Simulation summary

| Crystal | Symmetry | Case | Functional | Remark | Result | experiment |
|---|---|---|---|---|---|---|
| NaCdIrH$_{6}$ | F$\bar{4}$3m, no. 216 | pressurized to 2.5 GPa | r2SCAN+SOC | - | volume 9.0 Å³ per atom | - |
| KAgCdS$_{2}$ | P2/c, no. 13 | - | DFT (LDA) | - | formation energy -0.70 eV per atom | - |
| ordered Mg$_{0.5}$Hg$_{0.5}$S | R$\bar{3}$m, no. 166 | pressurized to 2 GPa | DFT (PBEsol) | - | calculated smallest direct gap 1.917 eV | - |
| Cs$_{3}$PS$_{3}$ | R3m, no. 160 | - | DFT (r2SCAN) | doubtful | hole mass (harmonic mean over directions) 2.369 m_e | - |
| K$_{2}$ZrF$_{6}$ | P$\bar{3}$1m, no. 162 | - | hybrid DFT (HSE06) | without LO-TO splitting | highest zone-center phonon 575 cm⁻¹ | - |
| ordered Hg$_{0.4}$Zn$_{0.6}$S$_{0.2}$Se$_{0.8}$ | R3m, no. 160 | - | Stillinger-Weber (force field) | - | bulk modulus 64 GPa | - |
| KNa$_{2}$LaI$_{6}$ | R3, no. 146 | ε$_{biax}$ = +1.5% in the (0001) plane, all other strains zero | DFT (r2SCAN) | without LO-TO splitting | highest zone-center phonon 144 cm⁻¹ | - |
| ordered Ba$_{0.25}$Sr$_{0.5}$Ca$_{0.25}$Te | P2/m, no. 10 | - | DFT (r2SCAN) | - | volume 38.1 Å³ per atom | - |
| ZrNbAl | P6$_{3}$/mmc, no. 194 | - | DFT (LDA) | - | density of states within about 0.2 eV of the Fermi level 0.466 states/eV per atom | - |
| D022 VNi$_{3}$ | - | - | MEAM (force field) | - | volume 12.0 Å³ per atom | volume = 11.31 Å³/atom (diffraction) |
| MgTiNi2 | Fm-3m | - | hybrid DFT (HSE06) | without LO-TO splitting | highest zone-center phonon 333 cm⁻¹ | - |
| MgPd$_{2}$O$_{3}$ | C2/m, no. 12 | keeping the MgNi$_{2}$O$_{3}$ lattice | WC | - | density of states within about 0.4 eV of the Fermi level 0.408 states/eV per atom | - |
| Cr$_{5}$Ru$_{3}$ | P4/mmm, no. 123 | - | hybrid DFT (HSE06) | - | calculated band gap 0.00 eV | Cr5Ru3 (phase not stated): band gap = 0 eV (a metal, no gap) |
| Fe$_{2}$Co | I4/mmm, no. 139 | pressurized to 16 GPa | DFT (r2SCAN) | - | lattice constant a 2.770 Å; lattice constant c 8.393 Å; density 8.802 g/cm³; mean distance to the nearest neighbour 2.394 Å; shortest distance from Co to its first shell of neighbours 2.394 Å; longest distance from Co to its first shell of neighbours 2.394 Å | - |
| AgCuO$_{2}$ | C2/m, no. 12 | - | DFT (LDA) | doubtful: it includes the strain energy of another functional's geometry | formation energy -0.50 eV per atom | - |
| SrClI | P3m1 | - | rVV10 | - | calculated smallest direct gap 3.722 eV | - |
| CdN$_{6}$ | C2, no. 5 | - | PET-MAD-S 1.6 (machine-learned potential) | - | volume 14.0 Å³ per atom | - |
| PdAuNiSn | P3m1, no. 156 | - | DFT (PBEsol) | - | volume 17.7 Å³ per atom | - |
| AlSb | F$\bar{4}$3m, no. 216 | strained +1.5% in shear between [110] and [001] | DFT (PBEsol) | - | energy relative to the unstrained cell 0.764 meV/atom; shear stress 0.558 GPa | - |
| SrMgPdGe$_{2}$ | I$\bar{4}$m2, no. 119 | - | mBEEF | - | formation energy -0.64 eV per atom | - |
| Mo$_{3}$Ge$_{4}$Si$_{2}$ | C222, no. 21 | - | hybrid DFT (HSE06) | - | calculated smallest direct gap 0.797 eV; hole mass (harmonic mean over directions) 0.470 m_e | - |
| ordered Ti$_{2}$Mo$_{0.5}$W$_{0.5}$Al$_{3}$ | C2/m, no. 12 | uniaxially strained by -0.8% along [010] | optB88-vdW | - | density of states within about 0.4 eV of the Fermi level 0.637 states/eV per atom | - |
| Mg$_{2}$NiN$_{2}$ | C2/m, no. 12 | +3% biaxial strain parallel to (001) | DFT (r2SCAN) | - | density of states within about 0.2 eV of the Fermi level 0.118 states/eV per atom; energy relative to the unstrained cell 16.02 meV/atom; mean in-plane stress, positive in tension 6.801 GPa | - |
| SrMoO$_{4}$ | Cmcm, no. 63 | - | DFT (r2SCAN) | without LO-TO splitting | highest zone-center phonon 919 cm⁻¹ | SrMoO4 (I41/a): highest zone-centre phonon = 887 cm⁻¹ (powder, Raman) |
| HfV$_{2}$S$_{4}$Se$_{2}$ | P$\bar{3}$m1, no. 164 | - | DFT (LDA) | - | density of states within about 0.2 eV of the Fermi level 0.536 states/eV per atom; spin polarisation near the Fermi level 6.13 %; largest spin moment on one atom 0.549 μB | - |
| Cu2TlAlSe3S | P1 | - | SevenNet-l3i5 (machine-learned potential) | - | transverse speed of sound in a polycrystal 1.815 km/s; elastic Debye temperature 213.0 K | - |
| NbRu$_{3}$B | Pm$\bar{3}$m, no. 221 | - | DFT (r2SCAN) | without LO-TO splitting | highest zone-center phonon 681 cm⁻¹ | - |
| Hf$_{3}$SSe$_{5}$ | P3m1, no. 156 | pressurized to 2 GPa | HSE06+D3(BJ) | - | calculated band gap 0.99 eV | - |
| TaZr$_{3}$C$_{2}$N$_{2}$ | P$\bar{6}$m2, no. 187 | - | SCAN | - | calculated band gap 0.00 eV | - |
| CaMnRhP$_{2}$ | I$\bar{4}$m2, no. 119 | - | MACE-MPA-0 (machine-learned potential) | - | bulk modulus 87 GPa | - |
| ordered ZnS$_{0.5}$Se$_{0.5}$ | P3m1, no. 156 | - | DFT (r2SCAN) | - | volume 21.1 Å³ per atom | - |
| Mn$_{3}$Pd$_{2}$PtNi$_{6}$ | C2/m, no. 12 | - | PBEsol+DMFT | - | calculated band gap 0.00 eV | - |